rhombohedral VSi3C4 in No. 160; GGA-PBEsol; magnetic moment: 0.06 μ_B/atom
cubic Mg4Ir3RhPt4Zn4 in No. 215; SCAN+rVV10; mean atomic volume: 13.8 Å3/atom
Y2CoReCSi2 in Cm, on the lattice of Y2CoMnCSi2; r²SCAN; mean density of states in a window of roughly ±0.2 eV centred on EF: 0.404 states/eV per atom
tetragonal Ag3SiTe4 in No. 121; PET-OMat-S (machine-learned potential); G_VRH: 10.18 GPa; E_VRH: 28.24 GPa; c11: 49.53 GPa; c12: 37.59 GPa; c13: 37.20 GPa; c33: 51.63 GPa
L21 MgNi2Sb; PET-OMat-S (machine-learned potential); mean atomic volume: 14.7 Å3/atom [experiment: volume 13.84 Å³/atom (diffraction)]
tetragonal ordered Cd0.2Hg0.8Se in No. 82; Stillinger-Weber (force field); lowest q = 0 optical phonon frequency ν_opt (minus sign if imaginary): 62.88 1/cm
monoclinic H2V2O5 in No. 12, +2.4% (001) biaxial strain; GGA-PBEsol; mean atomic volume: 9.5 Å3/atom
monoclinic NbVMo4 in No. 11, -1.2% (001) biaxial strain; HSE; calculated band gap: 0.00 eV
trigonal Na2MoF6 in No. 162, +0.75% (10-10) biaxial strain; HSE; largest atomic spin magnetic moment: 1.737 μ_B
tetragonal IrAlO4 in No. 109, +2% strain along the [110] axis, no transverse cell relaxation; MACE-MPA-0 (machine-learned potential); strain energy per atom: 2.920 meV atom⁻¹; uniaxial stress σ (positive in tension): 4.580 GPa
Mg2CrTaN4 in P2/m, +1.5% uniaxial strain along [100], other dimensions held; SevenNet-0 (machine-learned potential); strain energy per atom: 2.220 meV atom⁻¹; uniaxial stress σ (positive in tension): 4.591 GPa
trigonal Cs2PtF6 in No. 164, sheared by +0.75% between the [1-100] and [11-20] axes; B3LYP; calculated band gap: 5.04 eV
tetragonal LuRhIn5 in No. 123; PBEsol+DMFT; largest local d moment surviving at long times in the paramagnet: 0.029 μ_B; maximum equal-time d-shell moment: 1.114 μ_B; m*/m_band: 1.019
tetragonal TaRu8 in No. 139, under uniaxial strain of +1% in the [001] direction; r²SCAN; cell parameter a: 8.127 Å; lattice parameter c: 3.853 Å; ρ_calc: 12.91 g/cm³; mean nearest-neighbour distance: 2.644 Å; shortest center-to-vertex distance in the Ta coordination polyhedron: 2.743 Å; largest Ta–ligand distance in the first coordination shell: 2.766 Å
orthorhombic ordered Hg0.75Zn0.25Se in No. 38, ε_biax = +1.5% in the (100) plane, all other strains zero; SOGGA; strain energy per atom: 4.408 meV atom⁻¹; direction-averaged in-plane stress σip (positive for tension): 1.769 GPa
TiS2, sheet; r²SCAN (remark: without LO-TO splitting); highest Γ-point phonon frequency: 396 1/cm
hexagonal Ir2Si in No. 189; AM05 (remark: doubtful: it includes the strain energy of another functional's geometry); formation energy from the elements: -0.36 eV/atom
monoclinic SbS2 in No. 12; HSE06+D3; ρ_calc: 3.951 g/cm³; mean nearest-neighbour distance: 2.305 Å; cell parameter a: 12.32 Å; b-axis lattice constant: 3.890 Å; lattice parameter c: 7.017 Å; interaxial angle β in the conventional cell: 111.7 °
monoclinic W5Mo7 in No. 10, -2% (001) biaxial strain; r²SCAN; cell parameter a: 5.363 Å; b-axis lattice constant: 4.389 Å; lattice parameter c: 7.886 Å; ρ_calc: 14.23 g/cm³; mean nearest-neighbour distance: 2.680 Å; shortest center-to-vertex distance in the Mo coordination polyhedron: 2.679 Å
AgIrS2 in P-3m1; r²SCAN+D3(BJ); orientationally averaged effective hole mass (harmonic average): 0.404 m₀
Cd3Pb2Se4Te in R3m; r²SCAN; orientationally averaged effective hole mass (harmonic average): 0.350 m₀
monoclinic BaSr2O3 in No. 12; GGA-PBEsol; mean atomic volume: 18.1 Å3/atom
orthorhombic RuRhAl4 in No. 65; mBEEF (remark: doubtful: it includes the strain energy of another functional's geometry); formation energy from the elements: -0.83 eV/atom
trigonal Nb2Sn3SSe9 in No. 156; HSE; mean density of states in a window of roughly ±0.4 eV centred on EF: 0.189 states/eV per atom